When S2 Se2 Sn1 Ti1 (space group P3m1) is calculated with DFT (LDA), the atomic volume is 21.4 Å³ per atom.
We ran BLYP on Ge7 Si1 Sn4 (space group P3m1) and found that its atomic volume is 29.7 Å³ per atom.
When lithium indium gallium selenide (Li₂InGaSe₄) (space group I-4) is calculated with rev-vdW-DF2, the atomic volume is 25.0 Å³ per atom.
We ran rVV10 on TaTe2 (space group R3m) and found that its atomic volume is 28.1 Å³ per atom. Experimentally, TaTe2 (C2/m) has a volume of 26.32 Å³/atom (diffraction).
When FeB₂ (iron diboride) (space group P6₃/mmc) is calculated with DFT-r2SCAN, the atomic volume is 7.5 Å³ per atom. Experimentally, FeB2 (P6/mmm) has a volume of 8.12 Å³/atom (diffraction).
When scandium indium sulfide (Sc₃InS) (space group Pm-3m) is calculated with MS-PBEl, the atomic volume is 22.7 Å³ per atom.
When C1 Cs4 N4 Si1 (space group C2/m) is calculated with PET-MAD-S 1.6 (machine-learned potential), the atomic volume is 26.9 Å³ per atom.
We ran rVV10 on In2 S1 Se2 (space group R-3m) and found that its atomic volume is 25.4 Å³ per atom.
When NiCu intermetallic (space group Pmma) is calculated with SevenNet-l3i5 (machine-learned potential), the atomic volume is 11.3 Å³ per atom.
We ran HSEsol on Al1 As2 B3 P2 (space group P3m1) (-1% biaxial strain parallel to (0001)) and found that its atomic volume is 14.1 Å³ per atom.
We ran optB88-vdW on Cd1 P1 S2 Se1 (space group C2/m) and found that its atomic volume is 23.8 Å³ per atom.
We ran rVV10 on MgTiAuAg intermetallic (space group F-43m) and found that its atomic volume is 17.8 Å³ per atom.